| compound | space group | system | theory | remark | result | observed |
|---|---|---|---|---|---|---|
| wurtz-stannite Cu$_{2}$ZnSiS$_{4}$ | - | - | MACE-MPA-0 (machine-learned potential) | - | volume per atom 18.5 A^3/atom | volume 18.26 Å³/atom (296 K, diffraction) |
| PtAuAg$_{10}$ | Cm | +1.6% [010] uniaxial strain | DFT (LDA) | - | electronic density of states near the Fermi level (within about 0.4 eV) 0.295 states/eV per atom | - |
| C$_{12}$H$_{16}$CdN$_{2}$S$_{8}$ | C2/m | biaxially strained by +1.6% in the (010) plane, cell otherwise fixed | r²SCAN+D3(BJ) | - | average distance from each atom to its closest neighbor 1.313 Å; shortest N nearest-neighbour distance 1.334 Å; longest N bond length in the first coordination shell 1.341 Å | - |
| Mg$_{2}$Cd$_{3}$S$_{3}$Se$_{2}$ | Imm2 | +1% [001] uniaxial strain | hybrid DFT (HSE06) | - | theoretical bandgap energy 2.34 eV | - |
| Mo$_{3}$Ir$_{4}$Co | Cmm2 | - | DFT (r2SCAN) | - | volume per atom 14.3 A^3/atom | - |
| GaAlSe$_{3}$ | Cmc2$_{1}$ | -1% [001] uniaxial strain | rev-vdW-DF2 | - | hole effective mass m$_{h}$* harmonically averaged over directions 0.627 mₑ; strain energy per atom 0.847 meV/atom; axial stress under uniaxial loading (tensile positive) -1.112 GPa | - |
| MnCoTiSi$_{2}$ | I$\bar{4}$m2 | - | PBEsol+DMFT | - | long-time d-shell moment in the paramagnet (maximum over sites) 1.954 Bohr magnetons; largest unscreened (instantaneous) d-shell local moment 2.519 Bohr magnetons | - |
| NaBiHf$_{2}$O$_{6}$ | C2/m | at the lattice parameters of NaBiTi$_{2}$O$_{6}$ | hybrid DFT (HSE06) | doubtful | hole effective mass m$_{h}$* harmonically averaged over directions 2.087 mₑ | - |
| NaVN$_{2}$ | Fd$\bar{3}$m | - | PET-MAD-S 1.6 (machine-learned potential) | - | bulk modulus K 110 GPa | - |
| ErB2C | Pmma, No. 51 | - | DFT-PBEsol | - | formation energy -0.47 eV atom⁻¹ | - |
| Zn4Cu3 | I4/mmm | - | optPBE-vdW | - | electronic density of states near the Fermi level (within about 0.2 eV) 0.246 states/eV per atom | - |
| ZrTiZnGa | I$\bar{4}$m2 | biaxially strained by -3.6% in the (001) plane, cell otherwise fixed | DFT-PBEsol | - | electronic density of states near the Fermi level (within about 0.2 eV) 0.715 states/eV per atom; Fermi-surface average of v$_{F}$ 3.715 10⁵ m/s; strain energy per atom 39.55 meV/atom; average in-plane stress (σ$_{xx}$ + σ$_{yy}$)/2 (tensile > 0) -10.95 GPa | - |